DFT results

Within r²SCAN, the (010) face of In2GaAlP4 (space group Cm, No. 8) (10.0-Å-thick slab) is found to have an electron affinity of 4.20 eV. Within LDA, a nanosheet of tungstenite (tungsten disulphide) (space group P6_3/mmc, No. 194) (5L) is found to have an ionization energy of 5.28 eV. When WS2 (R3m) is measured, the ionisation energy is 5.74 eV (film, 1 layer).